First-principles data

When WMoO6 in P21/m (+3% biaxial strain in the (001) plane) is calculated with rev-vdW-DF2, the electron effective mass is 0.82 m_e. When ordered MgS0.1Se0.8Te0.1 in Cm is calculated with PET-MAD-S 1.6 (machine-learned potential), the Hill-averaged shear modulus GH is 17.45 GPa, the isotropic Young's modulus in the Voigt–Reuss–Hill (VRH) scheme is 46.55 GPa, the VRH Poisson's ratio is 0.334, the vL (polycrystal) is 4.660 km/s, the vt (polycrystal) is 2.326 km/s and the Debye temperature from elastic wave velocities is 260.2 K. We ran PET-OMat-S+D3(BJ) (machine-learned potential) on Cd2AsBr in R3m and found that its E_form is -0.33 eV per atom. As measured, SnS1.25Se0.75 (alloy, P-3m1) has an optical gap of 1.71 eV (300 K, piezoreflectance). When ordered SnS1.25Se0.75 in Pm (Pm chemical order, 50% hetero-pairs) is calculated with HSEsol, the theoretical energy band gap is 1.34 eV. We ran DFT-LDA on ZrWS3Se in P3m1 and found that its theoretical energy band gap is 0.00 eV. We ran optB88-vdW on AuAgMg2 in Fm-3m and found that its density of states within about 0.2 eV of the Fermi energy is 0.259 states/eV per atom and its avg. Fermi velocity vF is 13.38 10⁵ m/s. When SnCd3Se2Te2 in P4mm is calculated with rev-vdW-DF2, the E_form is -0.37 eV per atom. When ordered Mg0.25Zn0.75Se0.5Te0.5 in P3m1 (+1.6% (0001) biaxial strain) is calculated with GGA-PBEsol, the electron effective mass is 0.14 m_e. When yttrium orthoborate in R-3c is calculated with GGA-PBE, the electron effective mass is 0.77 m_e. When SiGe3 in P3m1 (+1% biaxial strain in the (0001) plane) is calculated with GFN1-xTB (tight binding), the mean atomic volume is 24.1 Å³/atom. When an atomically thin sheet of zirconium disulphide (uniaxial strain εxx = +0.75%, x ∥ shortest lattice vector) is calculated with PBE0@PBE, the VBM depth below vacuum is 7.35 eV. When MgGa2GeN4 in I-4 (-0.75% (001) biaxial strain) is calculated with GGA-PBE, the total energy per atom referenced to zero strain is 0.839 meV atom⁻¹ and the mean in-plane stress (negative in compression) is -1.599 GPa. We ran PBE0 on CdMnSe2 in Pm (+2% (100) biaxial strain) and found that its net spin moment is 0.00 μ_B/atom. We ran PBE+U on MgGd6Si2S14 in P3 and found that its mean atomic volume is 21.5 Å³/atom. When ScIn2GaO6 in R3 is calculated with RPBE, the theoretical minimum direct band gap is 2.741 eV. We ran r²SCAN on ε-tungsten hemicarbide (+3% (0001) biaxial strain) and found that its density of states within about 0.2 eV of the Fermi energy is 0.597 states/eV per atom, its total energy per atom referenced to zero strain is 32.34 meV atom⁻¹ and its mean in-plane stress (negative in compression) is 13.45 GPa.